Computed values

GAM predicts that SrNi2Ge [P63/mmc] has a V/N of 19.8 A^3/atom.
HISS predicts that YNi2Cu4 [I4/mmm] has a computed energy gap of 0.00 eV.
r2SCAN meta-GGA gives Lu3ScS8 [P1] (on the lattice of YLu3S8) a computed energy gap of 2.07 eV.
HSE06 hybrid DFT predicts that FePt4 [I4/m] has a heat of formation of -0.31 eV per atom.
AM05 predicts that KRhS2 [R-3m] has a V/N of 19.5 A^3/atom.
WC gives Ti3GeO8 [Pmmm] (using the Sn3GeO8 cell parameters) a computed energy gap of 0.82 eV.
SevenNet-0 (machine-learned potential) predicts that InSc2AlSb4 [R3m] has a single-crystal elastic constant C44 of 8.10 GPa, a polycrystalline Poisson's ratio ν (Hill average) of 0.405, a longitudinal sound velocity vl (polycrystalline) of 3.566 km/s, a polycrystalline shear wave velocity of 1.426 km/s and a Debye temperature derived from elastic moduli of 147.8 K.
DFT (PBEsol) predicts that Lu2AlGaN4 [C2/m] has a heat of formation of -1.21 eV per atom.
DFT (PBEsol) gives CuHg2AlS4 [I-4] a heat of formation of -0.52 eV per atom.
HSE06 hybrid DFT gives GaAl3N3P [Amm2] (at 5 gigapascals) a computed energy gap of 0.37 eV.
PET-MAD-S 1.6 (machine-learned potential) gives InN [F-43m] a V/N of 15.6 A^3/atom. Measurements on InN (P63mc) find a volume of 15.39 Å³/atom (diffraction).
r2SCAN meta-GGA predicts that NiCu4 [I4/m] (biaxial ε∥ = -2.4%, (001) plane) (remark: without LO-TO splitting) has a highest Γ-point phonon frequency of 262 cm-1.
AM05 predicts that ScAu2Sn [I4/mmm] has a V/N of 19.1 A^3/atom.
HSE06 hybrid DFT predicts that SbAsO4 [I41/a] (remark: without LO-TO splitting) has a highest Γ-point phonon frequency of 814 cm-1.
revTPSS gives Cd4SSe3 [Pm] (+0.8% biaxial strain in the (001) plane) a strain energy Es of 0.574 meV/atom and an average of the two in-plane principal stresses (tension taken as positive) of 0.512 GPa.
AM05 predicts that KO [P-6m2] has a V/N of 18.9 A^3/atom. Experimentally, KO (Cmce) has a volume of 19.10 Å³/atom (diffraction).